## ordered Mg₀.₂₅Hg₀.₅Zn₀.₂₅O (Pmmm)
MACE-MPA-0 (machine-learned potential) results
V/N: 13.0 Å³ per atom

## KNaAl2Te4 (I422), -3% uniaxial strain along [001]
vdW-DF-cx results
V/N: 29.9 Å³ per atom

## CdHgSSe (P3m1)
Stillinger-Weber (force field) results
V/N: 26.4 Å³ per atom

## ordered Hf₀.₂₅Zr₀.₂₅Ti₀.₅O₂ (Pm), [010] axis strained uniaxially by +0.75%
PET-OMat-S (machine-learned potential) results
V/N: 19.1 Å³ per atom

## As2 Fe1 Mn1 O6 (Cm), ε_biax = +1% in the (001) plane
PBE results
V/N: 13.4 Å³ per atom

## Mo1 S4 V1 (P-6m2)
PBE+D3(BJ) results
V/N: 16.8 Å³ per atom

## AgNiAsCl (R3m), -0.75% biaxial strain in the (0001) plane
PBEsol results
V/N: 17.2 Å³ per atom

## cubic K₃Bi
LDA results
V/N: 36.3 Å³ per atom
observed: K3Bi (P63/mmc): volume 45.17 Å³/atom (diffraction)

## Hg1 Se6 Zn5 (Pm), ε_biax = -1% in the (001) plane
PBEsol results
V/N: 23.1 Å³ per atom

## cubic SrTiO₃, starting from the Pm-3m structure
rigid-ion Morse (force field) results
V/N: 12.1 Å³ per atom
observed: volume 11.85 Å³/atom (diffraction)

## In1 P1
MS2 results
V/N: 25.6 Å³ per atom
observed: volume 25.03 Å³/atom (diffraction)

## C5 Ta4 W1 (I4/m), [001] axis strained uniaxially by +1.5%
PBE results
V/N: 11.1 Å³ per atom

## Al1 Cu1 Te2 (P3m1)
BLYP results
V/N: 30.9 Å³ per atom

## Cr3 N8 Nb2 Ti3 (Pm), ε_biax = +1.2% in the (010) plane
PBEsol results
V/N: 9.4 Å³ per atom

## Al1 As1 O4 (I-4), [001] axis strained uniaxially by -1%
PBEsol results
V/N: 16.5 Å³ per atom
observed: unstrained Al1 As1 O4 (P3121): volume 13.61 Å³/atom (173 K, diffraction)

## Cd1 Mn1 Te2 (Cmmm), ε_biax = +2% in the (100) plane
CHGNet 0.3.0 (machine-learned potential) results
V/N: 27.4 Å³ per atom

## C3 Hf2 N3 Ti4 (Cm)
r²SCAN results
V/N: 10.6 Å³ per atom

## Ge1 Hf1 O4 (Pc)
PBE results
V/N: 10.7 Å³ per atom
observed: Ge1 Hf1 O4 (I41/a): volume 10.34 Å³/atom (diffraction)

## Au2 Na1 (Fd-3m)
SevenNet-0 (machine-learned potential) results
V/N: 21.0 Å³ per atom
observed: volume 20.16 Å³/atom (diffraction)

## Ta3WC4 (P-1), C2/m order with 42% unlike pairs
MACE-MPA-0 (machine-learned potential) results
V/N: 11.0 Å³ per atom

## Ga2 O3 (R-3)
GFN1-xTB (tight binding) results
V/N: 10.8 Å³ per atom
observed: Ga2 O3 (C2/m): volume 10.44 Å³/atom (273 K, diffraction)

## Cu2Ta2O7 (C2)
PBE results
V/N: 18.5 Å³ per atom

## C1 Tl1 Zr2 (P6₃/mmc)
PBEsol results
V/N: 18.0 Å³ per atom

## Hf1 O4 Sn1 (Pmn2₁)
MACE-MPA-0 (machine-learned potential) results
V/N: 12.7 Å³ per atom

## N8 Si5 Zr1 (I-4)
GFN1-xTB (tight binding) results
V/N: 11.0 Å³ per atom

## Ag1 K1 O1 (R3m)
MACE-MPA-0 (machine-learned potential) results
V/N: 20.7 Å³ per atom
observed: Ag1 K1 O1 (I-4m2): volume 22.20 Å³/atom (diffraction)

## Br1 Cs2 F1 (Fm-3m)
r²SCAN results
V/N: 33.8 Å³ per atom

## rock-salt TiC (Fm-3m), at 8 GPa
LDA results
V/N: 9.4 Å³ per atom
observed: TiC (Fm-3m) at ambient pressure: volume 10.13 Å³/atom (diffraction)

## S5 Sn1 W1 (I4mm)
PBE results
V/N: 33.9 Å³ per atom

## SiS2-type BeCl₂
r2SCAN+D3(BJ) results
V/N: 21.6 Å³ per atom
observed: volume 22.58 Å³/atom (diffraction)

## Ga1 Sb1 (Pm-3m)
RPBE results
V/N: 25.4 Å³ per atom

## Cd3 Se1 Te2 (P3m1), [1-100] axis strained uniaxially by +0.5%
bond-order (force field) results
V/N: 31.8 Å³ per atom